Computed values

crystal  symmetry  functional  ΔHf [eV atom⁻¹]  expt.
triclinic Al24TiB7N32  P1, no. 1  r2SCAN  -1.36  -
Ba2Nb5O9  P4/mmm  PBEsol  -2.67  -
orthorhombic Gd3Pd2  Pbam, no. 55  r2SCAN  -0.66  -
TiRhZn  P-3m1  r2SCAN  -0.64  -
monoclinic CuPtAsSe2  P2/c, no. 13  r2SCAN+rVV10  0.00  -
Ca5Ga2As6  Pbam  HSE06  -1.05  -
Nb5C4  C2/m  r2SCAN  -0.67  -
Li2Co3NbO8  P63mc  r2SCAN+rVV10  -1.99  -
Ru7B3  P63mc  PBEsol  -0.14  -
monoclinic Er2Cr2C3  C2/m, no. 12  r2SCAN  -0.39  -
tetragonal Mg2ZrCu  P4/nmm, no. 129  r2SCAN  -0.08  -
cubic BaPo  Fm-3m, no. 225  r2SCAN+rVV10  -1.86  -
3R-MoS2  -  r2SCAN+D4  -1.00  MoS2 (P63/mmc): formation enthalpy -64.96 kcal/mol
rhombohedral Ni3TeO6  R3, no. 146  r2SCAN+U  -1.26  formation enthalpy -1265 kJ/mol (powder, 298 K, transpiration vapour pressure)
cubic V3AlH3  Pm-3n, no. 223  r2SCAN  -0.30  -
orthorhombic CoNiB  Fmmm, no. 69  r2SCAN+rVV10  -0.23  -